First-principles data

BEEF-vdW gives B$_{3}$Cu$_{2}$Rh$_{4}$ (Amm2) a density of states within about 0.4 eV of the Fermi energy of 0.311 states/eV per atom.

HSE06+D3(BJ) gives Cl$_{4}$OS$_{3}$U$_{2}$ (R3m) (remark: doubtful: the cell and its end members may not have kept one structure) an energy of mixing ΔE$_{mix}$ (reference states: UO$_{2}$Cl$_{2}$ and US$_{2}$Cl$_{2}$, both in space group R-3m) of 11.52 meV atom⁻¹.

mBEEF predicts that the (100) surface plane of Ir$_{2}$PdSi$_{2}$ (P4/mbm) (17.5 Å film) has an electron work function of 5.21 eV.

GGA-PBEsol gives the (001) surface plane of SrSi2-type BaSi$_{2}$ (5.0 Å film) a surface formation energy of 0.79 J/m^2.

r2SCAN meta-GGA predicts that substitutional Zn on the Si site in AlB2-type Si$_{2}$Y (1 in 16) has a density of states within about 0.4 eV of the Fermi energy of 0.468 states/eV per atom.

HSE06 hybrid DFT predicts that the (010) surface of Sc4S5Se (C2/m) (7.4 Å film) has an IP of 6.68 eV.

OFR2 predicts that HfTiZnGa (I-4m2) (remark: doubtful: it includes the strain energy of another functional's geometry) has an enthalpy of formation of -0.35 eV atom⁻¹.

r2SCAN meta-GGA predicts that a neutral Si-site vacancy in SiTaW (Pnma) (24-atom cell) has an average nearest-neighbor outward relaxation at the defect site of -0.062 Å and a max. displacement of host atoms of 0.111 Å.

r2SCAN meta-GGA predicts that Hf$_{4}$PdSbTi$_{2}$ (Pm) has a density of states within about 0.4 eV of the Fermi energy of 0.953 states/eV per atom, a Hill-averaged shear modulus G$_{H}$ of 59.06 GPa, a Young's modulus (Voigt–Reuss–Hill average) of 153.2 GPa, an energy of mixing ΔE$_{mix}$ (reference states: Ti$_{6}$PdSb and Hf$_{6}$PdSb, both in space group Pm-3) of 18.93 meV atom⁻¹, a Poisson's ratio (Voigt–Reuss–Hill average) of 0.297 and a longitudinal sound speed in the polycrystalline material of 4.290 km/s.

HSE06 hybrid DFT gives the (11-20) surface plane of Hf$_{2}$N$_{4}$NbZr (P-6m2) (4.6 Å film) (remark: doubtful: it includes the strain energy of another functional's geometry) a surface formation energy of 2.51 J/m^2.

HSE06 hybrid DFT predicts that the (11-20) surface plane of F$_{6}$RuTl (R-3m) (7.7 Å film) has a calculated bandgap energy of 2.72 eV.

GGA-PBEsol predicts that the (100) surface plane of Ca$_{2}$F$_{8}$Rh (C2/m) (9.0 Å film) has a surface formation energy of 0.46 J/m^2.

BEEF-vdW gives Co$_{3}$Mo$_{2}$Ru$_{3}$ (Amm2) a density of states within about 0.4 eV of the Fermi energy of 0.940 states/eV per atom.

GGA-PBEsol gives AlGa$_{3}$Pd$_{2}$Pt$_{2}$Zr$_{4}$ (Imm2) an enthalpy of formation of -0.88 eV atom⁻¹.

rVV10 gives a sheet of BaRh2F12 (P-1) (2 layers) an electron work function of 8.74 eV.

HSE03 gives a neutral Pd-site vacancy in AsPdRu (F-43m) (48-atom cell) a density of states within about 0.4 eV of the Fermi energy of 0.442 states/eV per atom.

mBEEF predicts that substitutional Pt on the Au site (next to 6 Au, 6 La and 2 Sr) in Au$_{6}$La$_{5}$Sr (C2/m) (1 in 18) (remark: doubtful: it includes the strain energy of another functional's geometry) has a substitution energy of -0.36 eV.

HISS gives the (10-10) face of Rb2LiCrI6 (P-3m1, No. 164) (6.8 Å thin film) a largest atomic spin magnetic moment of 3.341 Bohr magnetons.

vdW-DF3-opt1 gives a neutral Mg interstitial in MgPb3SnS5 (Cm) (30-atom cell) a calculated max. energy gap near E$_{F}$ of 0.495 eV and a calculated gap between the highest occupied and lowest unoccupied levels of 0.495 eV.

HISS gives the (100) surface plane of Ni$_{4}$O$_{5}$Zn (C2/m) (8.5 Å film) (remark: not the ground state) a net magnetization of 0.60 μB/atom.

HSE12s gives a neutral P vacancy (next to 3 Cu) in Sr2CoCuP2 (P-6m2) (24-atom cell) (remark: doubtful: the run may have ended in a false, metastable or unconverged electronic or spin state) a density of states within about 0.4 eV of the Fermi energy of 0.307 states/eV per atom, a spin polarization near the Fermi level of -26.83 %, a total spin moment m$_{s}$ of the cell of 7.371 Bohr magnetons and a largest atomic spin magnetic moment of 2.163 Bohr magnetons.

r2SCAN meta-GGA predicts that O$_{6}$Sr$_{2}$TaY (I4/m) has a cell volume per atom of 14.2 Å^3/atom. Experimentally, O6Sr2TaY (P21/c) has a volume of 14.04 Å³/atom (293 K, diffraction).

GGA-PBEsol gives Cu$_{4}$InMn (P6$_{3}$mc) a calculated bandgap energy of 0.00 eV.

r2SCAN meta-GGA predicts that Be substituting for Si in B20 NiSi (P213) (25% Be) has a cell length a of 4.381 Å, a doped-site bond distance d$_{avg}$, averaged over the 7 nearest neighbours of 2.349 Å and a relative change in volume per atom of -5.556 %.

vdW-DF gives the (11-20) surface plane of NbTa$_{6}$ (R-3) (12.3 Å film) a density of states within about 0.2 eV of the Fermi energy of 1.399 states/eV per atom.

HSE12s predicts that substitutional Pt on the Al site in AlO$_{4}$W (C2/m) (1 in 8) has a calculated max. energy gap near E$_{F}$ of 1.010 eV, a calculated gap between the highest occupied and lowest unoccupied levels of 0.739 eV, a total spin moment m$_{s}$ of the cell of 1 Bohr magnetons and a largest atomic spin magnetic moment of 0.446 Bohr magnetons.

r2SCAN+D4 gives substitutional Bi on the Te site in HK$_{3}$Te (Pm-3m) (1 in 8) a total spin moment m$_{s}$ of the cell of 1 Bohr magnetons.

r2SCAN meta-GGA gives the point defect Ti_Sc in Sc2Mn2CSi2 (I4/mmm, No. 139) (on 1 of 10 sublattice sites) a substitution energy of 0.25 eV.

HSE06 hybrid DFT predicts that CN$_{7}$V$_{8}$W$_{4}$Zr$_{4}$ (Fmm2) has a density of states within about 0.4 eV of the Fermi energy of 0.340 states/eV per atom.

PET-OMat-S (machine-learned potential) gives Al$_{3}$Co$_{4}$Ta (I4/mmm) a Hill-averaged shear modulus G$_{H}$ of 82.33 GPa, a Young's modulus (Voigt–Reuss–Hill average) of 214.1 GPa, an elastic tensor component C$_{11}$ of 320.3 GPa, an elastic tensor component C$_{12}$ of 71.10 GPa, an elastic tensor component C$_{13}$ of 146.2 GPa and an elastic tensor component C$_{33}$ of 238.3 GPa.

DFT-LDA gives CrAs2 (C2/m) a density of states within about 0.2 eV of the Fermi energy of 0.478 states/eV per atom.

HSE06 hybrid DFT gives the (010) surface of TlI3 (Pnma) (12.4 Å film) an EA of 4.04 eV.